MACE-MPA-0 (machine-learned potential) run on ScMo5 [C2/m] finished: enthalpy of formation = 0.01 eV/atom
r²SCAN run on Zn2Cd2SSe2Te [P1, triclinic] finished: speed of sound (longitudinal, polycrystalline) = 3.982 km/s, transverse sound velocity v_t of the polycrystalline aggregate = 1.998 km/s, Debye temperature Θ_D from the average sound velocity = 224.8 K
PET-OMat-S (machine-learned potential) run on ordered InP0.75Sb0.25 [R3m, rhombohedral], on the lattice of In4As3Sb (remark: without LO-TO splitting) finished: highest phonon wavenumber at q = 0 (without LO–TO splitting) = 274 1/cm
mBJ run on GaBiO4 [Cmmm, orthorhombic] (remark: doubtful) finished: m_h* (harmonic average over directions) = 1.833 m₀
r2SCAN+SOC run on Zn3CoN [P4/mmm], +2% uniaxial strain along [001] finished: near-Fermi-level density of states (DOS, window half-width ≈ 0.2 eV) = 0.282 states/eV per atom, maximum atom-resolved spin moment = 0.966 μB, highest atom-resolved orbital moment m_L in absolute value = 0.036 μB
HSE run on Cu4SSeTe2 [P3m1], +1% biaxial strain in the (10-10) plane finished: near-Fermi-level density of states (DOS, window half-width ≈ 0.2 eV) = 0.519 states/eV per atom, E(ε) − E(0) = -0.356 meV atom⁻¹, average in-plane stress (tensile positive) = -0.340 GPa
r²SCAN run on La4Ti3O12 [R-3], +2.4% biaxial strain in the (11-20) plane finished: mean atomic volume = 12.7 Å³/atom [measured: unstrained La4Ti3O12 (R-3): volume = 12.33 Å³/atom (diffraction)]
r2SCAN+rVV10 run on Zr2CoNi [P2_1/m, monoclinic] finished: enthalpy of formation = -0.34 eV/atom
HSE run on Mg2Zn3Se3Te2 [R3m] finished: calculated band gap E_g = 1.72 eV
r²SCAN run on Ga3AlPAs3 [R3m, rhombohedral], at 6 GPa finished: mean atomic volume = 20.7 Å³/atom
r2SCAN+D4 run on Ga3Al2Bi3Sb2 [C2] finished: mean atomic volume = 30.5 Å³/atom
LDA run on GaAlNAs [P3m1, trigonal], at 3 GPa finished: near-Fermi-level density of states (DOS, window half-width ≈ 0.2 eV) = 0.139 states/eV per atom